Hf3Mo2CrN6 (P3m1), uniaxial [11-20] strain of -2%; SevenNet-l3i5 (machine-learned potential) (remark: not the ground state); E_strain: 3.640 meV per atom; uniaxial stress σ (positive in tension): -5.478 GPa
PbSnPSb (R3m); PET-MAD-S 1.6+D3(BJ) (machine-learned potential); formation energy per atom: 0.05 eV atom⁻¹
ZrMoN2 (R-3m); DFT (PBEsol); density of states N(E) averaged over approximately E_F ± 0.2 eV: 0.550 states/eV per atom; avg. Fermi velocity v_F: 4.750 10⁵ m/s
Cd3Zn3S5Te (P3m1); Stillinger-Weber (force field); Voigt–Reuss–Hill shear modulus: 34.31 GPa; Young's modulus E in the Hill approximation: 90.69 GPa; C11: 146.8 GPa; C12: 64.99 GPa; C13: 55.81 GPa; C33: 120.8 GPa
Nb2WCN2 (Pm); SCAN; computed electronic band gap: 0.00 eV
HfTi3C3N (R3m), (0001)-plane biaxial strain: -1.5%, cell clamped out of plane; PET-OMat-S (machine-learned potential); E_strain: 9.296 meV per atom; mean biaxial stress (tension positive): -9.498 GPa
wurtzite GaP (P63mc); DFT (PBEsol); mass density: 4.163 g cm⁻³; mean nearest-neighbour distance: 2.351 angstrom; a-axis length: 3.832 angstrom; c: 6.317 angstrom; average P-site bond length (4 nearest neighbors): 2.354 angstrom; vs observed: GaP (P63mc): a = 3.839, c = 6.34 Å (nanostructure, powder X-ray diffraction); GaP (cubic, F-43m): density = 4.138 g/cm³ (300 K)
InGaAlSb3 (Imm2); HSE06@PBE; computed minimum direct band gap: 0.874 eV
Ba3Co8B6 (Fmmm); DFT (PBE); net magnetic moment μ: 0.00 μB/atom
Mo4S4SeTe3 (P3m1), ε_biax = +0.5% in the (0001) plane; rev-vdW-DF2; strain perpendicular to the (0001) plane: -0.207 %
SrBiFeMnO6 (R3), uniaxial [0001] strain of -4.5%; DFT-LDA; net magnetic moment μ: 0.79 μB/atom
ZnS2 (Pa-3); PET-MAD-S 1.6 (machine-learned potential) (remark: without LO-TO splitting); highest-frequency Γ mode without LO–TO splitting: 504 cm⁻¹
CuAu-ordered InAlAs2 (P-4m2); DFT (PBEsol); volume per atom: 25.4 A^3/atom
BGaAlP3 (Imm2); DFT (PBE); volume per atom: 17.6 A^3/atom
Fe3C (Cmcm), at p = 6 GPa; DFT (PBE); a-axis length: 2.657 angstrom; b: 8.233 angstrom; c: 6.691 angstrom; mass density: 8.147 g cm⁻³; mean nearest-neighbour distance: 1.979 angstrom; average Fe-site bond length (2 nearest neighbors): 1.980 angstrom; vs observed: Fe3C (Pnma) at ambient pressure: density = 7.69 g/cm³ (X-ray)
YVSi3 (P6_3/mmc); DFT (PBE); a-axis length: 5.982 angstrom; c: 5.453 angstrom
LiC12, nanosheet; optB88-vdW; density of states N(E) averaged over approximately E_F ± 0.2 eV: 0.163 states/eV per atom
rock-salt TiN (Fm-3m); PET-MAD-S 1.6 (machine-learned potential); volume per atom: 9.5 A^3/atom; vs observed: volume = 9.51 Å³/atom (diffraction)
Zr2Ta5C7 (C2/m), uniaxial [001] strain of +0.8%; MACE-MPA-0 (machine-learned potential); volume per atom: 11.7 A^3/atom
CaAl2HfO6 (P4/mmm); DFT (r2SCAN); formation energy per atom: -3.19 eV atom⁻¹
YBiV2O8 (I-4m2), ε_biax = +3% in the (110) plane; DFT (PBEsol); E_strain: 11.55 meV per atom; mean biaxial stress (tension positive): 4.542 GPa
Sb2Te3 (R-3m), +1% biaxial strain in the (0001) plane; PET-MAD-S 1.6+D3(BJ) (machine-learned potential); volume per atom: 33.2 A^3/atom; vs observed: unstrained Sb2Te3 (R-3m): volume = 31.24 Å³/atom (diffraction)
2H-SiC (P6_3mc); DFT-LDA; transverse elastic wave velocity in the polycrystal: 7.625 km s⁻¹; elastic Debye temperature θ_D: 1153 K; vs observed: SiC (3C, F-43m): Debye temperature = 1200 K (300 K); SiC (phase not stated): transverse speed of sound = 7.3 km/s
Ni5AuSn2 (Amm2), -4.5% uniaxial strain along [010]; DFT (PBEsol) (remark: doubtful); distance from Ni to its farthest first-shell neighbor: 2.762 angstrom
Ga2Al3N4As (Imm2); DFT (r2SCAN); volume per atom: 12.7 A^3/atom
half-Heusler TiCoSb, uniaxial [110] strain of -1.2%; DFT (r2SCAN); mass density: 7.612 g cm⁻³; mean nearest-neighbour distance: 2.516 angstrom; shortest Ti–neighbor distance in the first coordination shell: 2.512 angstrom; distance from Ti to its farthest first-shell neighbor: 2.548 angstrom; average lateral strain: 0.343 %
Ag2NiSn (P4/nmm), -4.5% biaxial strain in the (001) plane; DFT (PBEsol); density of states N(E) averaged over approximately E_F ± 0.2 eV: 0.524 states/eV per atom; mean biaxial stress (tension positive): -2.794 GPa
Mo4SSeTe6, nanosheet, biaxial in-plane strain ε = -1.5%; DFT (PBEsol); density of states N(E) averaged over approximately E_F ± 0.2 eV: 0.322 states/eV per atom; E_strain: 4.493 meV per atom; average in-plane stress σ_2D (+ tensile, − compressive): -3.177 N/m
NaAgH2O2 (Pm); SevenNet-l3i5 (machine-learned potential); formation energy per atom: -0.85 eV atom⁻¹
Sn3PbS2Se2, nanosheet, biaxial in-plane strain ε = +3%; DFT (PBE) (remark: doubtful); E_vac − E_VBM: 4.62 eV
GaN, sheet; DFT (PBEsol); CBM depth below vacuum: 3.05 eV
CuIn (R-3m); DFT (PBEsol); mass density: 8.537 g cm⁻³; mean nearest-neighbour distance: 2.752 angstrom; a-axis length: 3.093 angstrom; c: 12.56 angstrom; average Cu-site bond length (6 nearest neighbors): 2.752 angstrom